DFT results

Experimentally, NaLiTe (Pnma) has a volume of 25.07 Å³/atom (diffraction).
Task: estimate the MACE-MPA-0+D3(BJ) (machine-learned potential) result for NaLiTe in P4/nmm.
Answer: mean atomic volume 23.4 A^3/atom

Q: What does SevenNet-l3i5 (machine-learned potential) give for LaScTaNbO8 in I-4, tetragonal (1 + 1 superlattice)?
A: The mean atomic volume is 12.9 A^3/atom.

Task: estimate the GGA-PBEsol result for In2Al2PNSb2 in P3m1, trigonal (1 + 1 superlattice).
Answer: mean atomic volume 24.4 A^3/atom

Q: What does GGA-PBEsol give for TaNbN2 in Imm2, orthorhombic (1 + 1 superlattice)?
A: The mean atomic volume is 10.6 A^3/atom.

Q: What does GGA-PBEsol give for ScAlN2 in P3m1, trigonal?
A: The mean atomic volume is 12.3 A^3/atom.

Q: What does SevenNet-0 (machine-learned potential) give for H2CaCdO2Cl2 in P3m1, trigonal (2 + 2 superlattice)?
A: The mean atomic volume is 16.4 A^3/atom.

Q: What does SevenNet-0 (machine-learned potential) give for TaVC in P3m1, trigonal?
A: The mean atomic volume is 12.9 A^3/atom.

Q: What does revPBE give for GaSb?
A: The mean atomic volume is 30.6 A^3/atom.